Computed values

Ga4PAs2Sb (R3m) / vdW-DF-cx / formation energy per atom -0.25 eV/atom
AlGaAs2 (P4/mmm) / r²SCAN+rVV10 / formation energy per atom -0.16 eV/atom
B4Ge (R-3m) / r²SCAN+SOC / formation energy per atom 0.33 eV/atom
KLiBi2O6 (R3) / PBEsol+D3(BJ) / formation energy per atom -1.25 eV/atom
MgCdB4H16 (Cmm2) / DFT (LDA) (remark: doubtful: it includes the strain energy of another functional's geometry) / formation energy per atom -0.18 eV/atom
CSn2 (Imma) / DFT (LDA) / formation energy per atom 0.69 eV/atom
CrHfSb2 (P-3m1) / PW91 (remark: not the ground state) / formation energy per atom -0.22 eV/atom
Pb3Sr2BaO9 (P4/mmm) / DFT-PBE / formation energy per atom -1.58 eV/atom
SnTaSr2O6 (P4/mmm) / MACE-MPA-0 (machine-learned potential) / formation energy per atom -2.68 eV/atom
NbGeO4 (I-4m2) / DFT-r2SCAN (remark: doubtful: it includes the strain energy of another functional's geometry) / formation energy per atom -2.06 eV/atom
Sn2WNbS8 (Pmm2) / DFT (LDA) (remark: doubtful: it includes the strain energy of another functional's geometry) / formation energy per atom -0.55 eV/atom
VSiC2 (P63mc) / revPBE (remark: doubtful: it includes the strain energy of another functional's geometry) / formation energy per atom 0.06 eV/atom
ferroelectric NbLiO3 (R3c), space group Cc before optimization / DFT-PBE / formation energy per atom -2.56 eV/atom [measured: formation enthalpy = -1342 kJ/mol, or -2.782 eV/atom (rhombohedral, powder, 298 K, oxide melt solution calorimetry with thermochemical cycle)]
AgLiO (P4/mmm) / SevenNet-0 (machine-learned potential) / formation energy per atom -0.94 eV/atom
K2CaH2Br2 (P4/mmm) / MACE-MPA-0+D3(BJ) (machine-learned potential) / formation energy per atom -1.31 eV/atom
Zn5HgSeTe5 (P3m1) / DFT-PBEsol / formation energy per atom -0.37 eV/atom
Zr4S5Se3 (Cm) / DFT-PBEsol / formation energy per atom -1.48 eV/atom
WTaTiN3 (Pm) / DFT (LDA) (remark: doubtful: it includes the strain energy of another functional's geometry) / formation energy per atom -1.47 eV/atom
B2 FeCo (Pm-3m) / DFT (LDA) / formation energy per atom 0.01 eV/atom
MoNbTe4 (Cm) / DFT (LDA) (remark: doubtful: it includes the strain energy of another functional's geometry) / formation energy per atom -0.36 eV/atom
Li2TeO4 (Cmcm) / MACE-MPA-0 (machine-learned potential) / formation energy per atom -1.57 eV/atom
Ga2Cr3Ta3 (Pmm2) / optB88-vdW (remark: doubtful: it includes the strain energy of another functional's geometry) / formation energy per atom 0.05 eV/atom
Re2Zn2O7 (Fd-3m) / DFT-PBEsol / formation energy per atom -1.31 eV/atom
Si3CO8 (Cmmm) / revPBE+D3(BJ) (remark: doubtful: it includes the strain energy of another functional's geometry) / formation energy per atom -1.70 eV/atom